Simulation summary

ordered Ge$_{1.5}$Si$_{1.5}$N$_{4}$ (space group P$\bar{6}$, #174)
functional: DFT (LDA)
remark: doubtful: it includes the strain energy of another functional's geometry
enthalpy of formation: -0.90 eV atom⁻¹

RbNa$_{5}$S$_{6}$ (space group Amm2, #38), (010) in-plane biaxial strain of +3%, no out-of-plane cell relaxation
functional: DFT-PBEsol
electron effective mass m*: 0.38 mₑ

ordered Mg$_{0.5}$Zn$_{0.5}$O (space group R$\bar{3}$m, #166), -2.4% strain along [1$\bar{1}$00], no Poisson relaxation
functional: DFT-PBEsol
softest optical mode frequency at q = 0 (negative if unstable): 165.3 cm⁻¹
orientationally averaged electronic relative permittivity ε$_{r}$,∞: 3.974
long-wavelength index of refraction (isotropic average): 1.993

ordered InAs$_{0.5}$Sb$_{0.5}$ (space group P3m1, #156)
functional: PET-OMat-S+D3(BJ) (machine-learned potential)
bulk modulus B$_{0}$: 45 GPa

Pb$_{2}$AlNbO$_{6}$ (space group P4/mmm, #123)
functional: PET-MAD-S 1.6 (machine-learned potential)
atomic volume: 12.2 A^3/atom

In$_{3}$AlSbAs$_{3}$ (space group Pmm2, #25), constrained to the In$_{3}$AlSbP$_{3}$ lattice
functional: DFT-PBE
computed energy gap: 0.26 eV

In$_{5}$AlAs$_{6}$ (space group P$\bar{4}$m2, #115), 6 GPa
functional: DFT-r2SCAN
electron effective mass m*: 0.06 mₑ

Ti$_{3}$NbAl$_{2}$C$_{2}$ (space group P$\bar{3}$m1, #164), P$\bar{3}$m1 atomic arrangement with 0% mixed pairs
functional: DFT (LDA)
atomic volume: 13.5 A^3/atom

NbTiCN (space group R3m, #160)
functional: revPBE
atomic volume: 10.7 A^3/atom

CrWCN (space group R3m, #160)
functional: AM05
remark: doubtful: it includes the strain energy of another functional's geometry
enthalpy of formation: -0.21 eV atom⁻¹

BaSrHfTiO$_{6}$ (space group Cm, #8), uniaxial strain ε = -1% along [001]
functional: DFT-PBE
remark: doubtful
hole eff. mass (directional harmonic avg.): 1.260 mₑ

In$_{2}$AlAs$_{3}$ (space group I$\bar{4}$m2, #119)
functional: DFT-PBEsol
Debye temperature from elastic constants: 272.7 K

Sc$_{3}$TiAl$_{2}$O$_{9}$ (space group P4/mmm, #123)
functional: DFT (LDA)
remark: doubtful
density of states within about 0.4 eV of the Fermi energy: 0.217 states/eV per atom

Ru$_{3}$Ir (space group P$\bar{6}$m2, #187)
functional: DFT-PBEsol
crystal density: 15.25 g/cm3
mean NN distance: 2.629 Å
unit-cell parameter a: 2.698 Å
unit-cell edge length c: 8.558 Å
average nearest-neighbor distance at the 12-coordinate Ir site: 2.690 Å

sodium indate (NaInO$_{2}$) (space group R$\bar{3}$m, #166)
functional: rSCAN
computed energy gap: 2.65 eV
lab value: band gap 3.9 eV (rhombohedral delafossite, powder, diffuse reflectance spectroscopy)

LaCd$_{4}$ (space group I4/mmm, #139), strained +5.4% in shear between [100] and [001]
functional: DFT-PBEsol
density of states within about 0.2 eV of the Fermi energy: 0.727 states/eV per atom
strain energy E$_{s}$: 6.105 meV atom⁻¹
shear stress σ$_{s}$: 1.500 GPa

MnCo$_{3}$ (space group Pm$\bar{3}$m, #221)
functional: MEAM (force field)
v$_{L}$ (polycrystal): 5.778 km s⁻¹
shear sound speed (polycrystalline): 2.916 km s⁻¹
Debye temperature from elastic constants: 435.4 K

HfNbSi$_{2}$C$_{4}$ (space group P3m1, #156), uniaxial strain ε = +1.5% along [0001]
functional: optB88-vdW
density of states within about 0.4 eV of the Fermi energy: 0.277 states/eV per atom
strain energy E$_{s}$: 2.342 meV atom⁻¹
uniaxial stress (tension positive): 3.841 GPa

Rb$_{2}$Ni$_{3}$S$_{4}$ (space group Fmmm, #69)
functional: DFT-PBEsol
maximum first-shell bond length around sulfur: 2.188 Å

Ba$_{2}$TaOsO$_{6}$ (space group P4/mmm, #123)
functional: MACE-MPA-0 (machine-learned potential)
remark: without LO-TO splitting
maximum zone-center phonon frequency (no LO-TO splitting): 587 cm⁻¹

VSe2 (space group P-3m1)
functional: DFT-r2SCAN
net magnetization: 0.00 μB per atom

Ca$_{2}$Sb (space group I4/mmm, #139)
functional: PET-MAD-S 1.6 (machine-learned potential)
bulk modulus B$_{0}$: 40 GPa

In$_{2}$Al$_{4}$As$_{4}$BiP (space group P3m1, #156), 3 GPa
functional: DFT-r2SCAN
density of states within about 0.4 eV of the Fermi energy: 0.120 states/eV per atom

ZrAl (space group P4/mmm), +0.8% uniaxial strain along [001]
functional: DFT-r2SCAN
computed energy gap: 0.00 eV
lab value: unstrained ZrAl (Cmcm): band gap 0 eV (metallic, no gap)